DFT results

Formula, Space group, Case, Method, Remark, Result, expt.
tetragonal Cd2OTe, I-42d, -, r²SCAN, -, total magnetic moment per atom 0.00 Bohr magnetons per atom, -
orthorhombic BiGa3O6 (bismuth gallium oxide), Cmc2_1, -, r²SCAN, -, atomic volume 13.0 Å3/atom, -
cubic RbBaAs (rubidium barium arsenide), F-43m, -, r²SCAN, -, total magnetic moment per atom 0.00 Bohr magnetons per atom, -
TiMo2Mn2Ru4Zn2Sb, I4/mmm, (001) surface, r²SCAN, -, specific surface energy 2.03 J/m^2, -
tetragonal BiMoO4 (bismuth molybdenum oxide), I-4m2, -, r2SCAN+rVV10, the magnetic order is undecided, largest site-resolved magnetic moment 0.48 μB; saturation magnetisation μ_0M_s 0.00 T; absolute DOS spin polarization at E_F 0.00 %; magnetic energy difference ΔE = E_other − E_FM (lowest-energy other order) 0.0 meV per magnetic atom, -
MnThO3, Pnma, (100) surface, r2SCAN+U, -, ionization potential (IP) 4.22 eV, -
monoclinic ZnSbCl7, C2/m, -, r2SCAN+rVV10, -, atomic volume 24.9 Å3/atom, -
tetragonal Mg2ZrO3 (magnesium zirconium oxide), P-4m2, -, r²SCAN, -, calculated density 4.85 g/cc; E_hull (compound itself excluded from the hull) 59 meV/atom; cohesive energy E_c 5.83 eV per atom; density of states at the Fermi energy 0.12 per eV per atom, -
rhombohedral Li7Mn9Rh7O32 (lithium manganese rhodium oxide), R3m, -, HSE, -, computed smallest valence-to-conduction band separation at the same k-point 2.38 eV; calculated density 5.24 g/cc; E_hull (compound itself excluded from the hull) 4 meV/atom, -
orthorhombic ZrTiVO6 (zirconium titanium vanadium oxide), Pca2_1, -, r2SCAN+U, -, formation energy -3.20 eV per atom, -
tetragonal Be3In2O4 (beryllium indium oxide), P-4m2, -, r²SCAN, -, total magnetic moment per atom 0.00 Bohr magnetons per atom, -
monoclinic Cu7O3 (copper oxide), C2/m, -, r²SCAN, -, calculated density 6.51 g/cc; E_hull (compound itself excluded from the hull) 44 meV/atom; cohesive energy E_c 4.00 eV per atom; density of states at the Fermi energy 0.05 per eV per atom, -
orthorhombic Fe5Ni5Si6 (iron nickel silicide), Amm2, -, GGA-PBEsol, -, atomic volume 10.9 Å3/atom, -
Ag2VO(P2O7), P21/c, -, r2SCAN+U, -, calculated density 4.64 g/cc; E_hull (compound itself excluded from the hull) 0 meV/atom, -
trigonal Sc-Ga compound Sc3Ga2, P-3m1, -, r²SCAN, -, atomic volume 21.8 Å3/atom, Sc3Ga2 (I4/mcm): volume 20.35 Å³/atom (diffraction)
orthorhombic Sr3CrF8 (strontium chromium fluoride), Immm, -, r2SCAN+U, -, formation energy -3.79 eV per atom, -
Cu5AlO4, R3m, -, r²SCAN, -, formation energy -1.13 eV per atom, -
monoclinic Sr3ZrSe5 (strontium zirconium selenide), C2/m, -, r²SCAN, -, formation energy -2.06 eV per atom, -
Hg3O2(BF4)I2, P21/c, -, HSE, -, computed smallest valence-to-conduction band separation at the same k-point 1.14 eV, -
tetragonal FeBeSi (iron beryllium silicide), I4mm, -, r²SCAN, -, total magnetic moment per atom 0.00 Bohr magnetons per atom, -
Ni2Au, P6/mmm, -, r²SCAN, -, atomic volume 13.1 Å3/atom, -
hexagonal Nb3Te4 (niobium telluride), P6_3/m, -, r2SCAN+rVV10, -, shear modulus 41 GPa; Young's modulus 102 GPa, -
triclinic CoSb2S2O4F12, P-1, -, r2SCAN+U+rVV10, -, computed VBM–CBM gap 3.41 eV, -
Bi2Pa2NpHfO12, C2/m, -, r²SCAN, -, formation energy -3.11 eV per atom, -